First-principles data

Al1 B3 N2 P2 in P3m1, #156 by PBEsol → electron effective mass m* 0.41 m₀
DyY in P-6m2 by LDA → volume 28.8 Å³/atom
Ga1 In1 P2 in P3m1, #156, ε_biax = -0.8% in the (0001) plane by GW (G0W0 from LDA) → theoretical band gap 1.11 eV; vs expt.: unstrained Ga1 In1 P2 (alloy, F-43m): band gap 1.9 eV (295 K)
Bi2 Pb1 Se4, nanosheet, +1% in-plane uniaxial strain perpendicular to the shortest lattice vector by r2SCAN → E_vac − E_CBM 5.04 eV
Al1 Cu1 in P-6m2, #187, [1-100] axis strained uniaxially by +1% by PBEsol (remark: without LO-TO splitting) → highest-frequency Γ mode without LO–TO splitting 335 cm-1
Al2 B1 N4 Y1 in P3m1, #156 by PBE → density ρ 3.882 g/cm^3, mean NN distance 1.822 Å, unit-cell parameter a 3.156 Å, c-axis lattice parameter 10.40 Å, average nearest-neighbor distance at the 4-coordinate Y site 2.157 Å
MgCdSn2O4 in Amm2 by HSE06 → theoretical band gap 0.66 eV
wurtzite ZnO in P63mc by PBE+D3(BJ) → volume 12.1 Å³/atom; vs expt.: volume 11.90 Å³/atom (293 K, diffraction)
Bi1 Ge2 In1 Te5 in P3m1, #156 by rev-vdW-DF2 → volume 30.1 Å³/atom
Co1 Ir1 Nb1 Ni1 in Pmmm, #47 by PBEsol → near-Fermi-level density of states (DOS, window half-width ≈ 0.2 eV) 0.667 states/eV per atom, avg. Fermi velocity vF 2.849 10⁵ m/s, degree of spin polarisation around EF -40.69 %, highest spin moment of any atom 0.502 μB
Cd2 S3 Se2 Zn3 in R3m, #160, [0001] axis strained uniaxially by -3% by PBEsol → theoretical band gap 1.27 eV
Ba3 Fe2 O8 Ti1 in Ama2, #40 by PBE+U → unit-cell parameter a 14.26 Å, cell length b 9.989 Å, c-axis lattice parameter 5.790 Å